First-principles data

tetragonal RbSrCl2Br in P4/mbm, (101) surface, 4.7 Å thick layer by DFT-HSE06 -> electron affinity χ 2.39 eV
calcium carbonate-IIIb, (100) surface, 8.7 Å thick layer by DFT-PBEsol -> electron affinity χ 1.12 eV
tetragonal LaZnPO in P4/nmm, (100) surface, 6.0 Å thick layer by BEEF-vdW -> electron affinity χ 3.23 eV
AgSbS2 in Pnma, (010) surface, 9.6 Å film by HSEsol+SOC -> electron affinity χ 3.97 eV
monoclinic Ag2PbBr4 in C2/m, (110) surface, 8.5 Å thick layer by DFT-PBEsol -> electron affinity χ 3.48 eV
MgSnSi2O6, neutral Vac_O (next to 1 Mg and 2 Si) in a sheet, simulation box of 30 atoms by DFT-r2SCAN (remark: doubtful) -> electron affinity χ 0.71 eV
plumboselite (Pb3SeO5), two-dimensional structure, 1 monolayer by HLE16 -> electron affinity χ 2.67 eV
monoclinic CaBi2O4 in C2/m, (010) surface, 8.8 Å thick layer by vdW-DF-C09 -> electron affinity χ 2.98 eV
orthorhombic boron monoselenide in Fmm2, two-dimensional structure, thickness of 2 layers by r2SCAN+D3(BJ) -> electron affinity χ 2.98 eV
orthorhombic Cd2SeTe in Pmc21, (110) surface, 11.5 Å thick layer by HSE12s+SOC -> electron affinity χ 4.01 eV
lithium metaplumbate, thin (010)-oriented layer, about 14 Å thick, with tin in place of the outermost lead by DFT-HSE06 -> electron affinity χ 4.48 eV
monoclinic InGa3Se3S in Pm, two-dimensional structure, 1 monolayer by TASK (remark: doubtful) -> electron affinity χ 3.25 eV
InAl2N3 in Cc, (010) surface, 9.7 Å film by DFT-r2SCAN -> electron affinity χ 3.57 eV
monoclinic Rb2VF2Cl4 in C2/m, (110) surface, 5.6 Å thick layer by DFT-HSE06 -> electron affinity χ 4.48 eV
monoclinic In2V2O7 in C2/m, (110) surface, 15.4 Å thick layer by DFT-PBEsol -> electron affinity χ 5.47 eV
AgMnO2 in C2/m, (100) surface, 10.7 Å film by r2SCAN+rVV10 (remark: not the ground state) -> electron affinity χ 4.30 eV
zircon-type holmium(III) arsenate, (110) surface, 10.0 Å thick layer by DFT-PBEsol -> electron affinity χ 6.27 eV
rhombohedral BeCd3S2Te2 in R3m, (11-20) surface, 4.2 Å thick layer by DFT-HSE06 -> electron affinity χ 3.20 eV
Sn2ZnO3 in Pmmn, sheet, 2 layers by HSE06+D3 -> electron affinity χ 2.63 eV
rhombohedral MgLuAlO4 in R3m, (11-20) surface, 6.7 Å thick layer by BEEF-vdW -> electron affinity χ 2.61 eV
CaMgSbI in R-3m, sheet, 1 layer by HSE12+SOC -> electron affinity χ 3.39 eV
tetragonal stannous sulfide in I4/m, (100) surface, 11.1 Å thick layer by r2SCAN+rVV10 -> electron affinity χ 3.97 eV [measured: SnS (orthorhombic (GeS-type, Pnma)): electron affinity 3.78 eV ((100) face, photoemission plus optical absorption)]
orthorhombic In2AlNP2 in Imm2, (010) surface, 9.8 Å thick layer by mTASK -> electron affinity χ 3.33 eV
tetragonal GaAl4As2Sb3 in I-4m2, (100) surface, 8.4 Å thick layer by DFT-PBEsol -> electron affinity χ 4.22 eV